| Compound | Symmetry | Case | Method | Result | observed |
|---|---|---|---|---|---|
| Sc3Ni2GeSi2 | Cmcm | - | DFT (PBE) | lattice parameter a 3.988 Å; lattice parameter b 9.756 Å; unit-cell edge length c 13.17 Å | - |
| SnSe2 (stannic selenide) | I-42d, No. 122 | - | PBE+D3 | E_f -0.28 eV atom⁻¹ | SnSe2 (P-3m1): formation enthalpy = -120 kJ/mol (298 K, thermochemical tables) |
| Co6 Mo1 Ta1 | P4/mmm, No. 123 | - | MACE-MPA-0 (machine-learned potential) | C44 148.5 GPa; ν_H 0.274; longitudinal acoustic velocity (polycrystalline average) 5.957 km s⁻¹; transverse acoustic velocity v_T in polycrystalline form 3.324 km s⁻¹; Debye temperature derived from elastic moduli 482.7 K | - |
| As3 Ga8 P5 | Pm, No. 6 | +1.5% biaxial strain in the (100) plane | DFT (PBE) | longest As–X distance (X = first-shell neighbor) 2.506 Å; relative change in the (100) interplanar spacing -0.731 % | - |
| Hf2 N2 S1 | P6_3/mmc, No. 194 | -3% biaxial strain in the (0001) plane | DFT (PBEsol) | conduction-band effective mass 0.40 mₑ | - |
| LiH (lithium hydride) | Fm-3m, No. 225 | +5.4% shear strain between [110] and [001] | MACE-MPA-0 (machine-learned potential) | strain-induced change in total energy 3.652 meV atom⁻¹; σ_shear 2.737 GPa | - |
| BaPbNb2O6 | P4/mmm | on the lattice of BaPbTi2O6 | LDA+U | calculated VBM–CBM gap 0.00 eV | - |
| Hg1 I4 Zn1 | - | nanosheet | PBE+D3(BJ) | EA 4.20 eV | - |